In experiments on unstrained SiO2 (amorphous, vitreous silica), the static permittivity is 4. We ran r2SCAN on coesite (SiO2) [C2/c] (-1% biaxial strain in the (010) plane) and found that its static k value is 5. When monoclinic TaTiHf2Nb2Si4 [P2/m] is calculated with PBEsol, the bulk modulus is 183 GPa. We ran r2SCAN on triclinic Mg4Sn3GeSb8 [P1] (remark: doubtful) and found that its CBM effective mass is 0.09 m_0. We ran r2SCAN on orthorhombic Ti5In3 [Cmmm] and found that its ΔHf is -0.2 eV per atom. We ran CHGNet 0.3.0 (machine-learned potential) on monoclinic Ti4Co7Ni [P2/m] (at 10 GPa) and found that its minimum optical phonon frequency ω_min at the Γ point (imaginary modes negative) is -120.0 cm⁻¹. Experimentally, Ba2MgN6C6O6 (R-3) has a volume of 11.37 Å³/atom (153 K, diffraction). When rhombohedral Ba2MgN6C6O6 [R-3] is calculated with r2SCAN, the mean atomic volume is 11 Å³ per atom. We ran PBEsol on rhombohedral Na4RaP2 [R-3m] (remark: without LO-TO splitting) and found that its maximum zone-center phonon frequency (no LO-TO splitting) is 238 cm⁻¹. We ran MN15 on monoclinic In2PSb [Cm] and found that its computed VBM–CBM gap is 1.4 eV. When orthorhombic InGaAlP3 [Imm2] is calculated with HSE06, the computed lowest direct band-gap energy E_dir is 2.319 eV. We ran PBEsol on tetragonal Mg3Cd2ZnS6 [P-4m2] and found that its static k value is 8. When orthorhombic FePtPdCu [F222] is calculated with PBEsol, the density of states within about 0.4 eV of the Fermi energy is 0.563 states/eV per atom, the spin polarization near the Fermi level is -39.02 % and the largest atomic spin magnetic moment is 3.179 μ_B. We ran HSE06 on Ni2CuAl3 [Cmmm] and found that its bulk modulus is 154 GPa.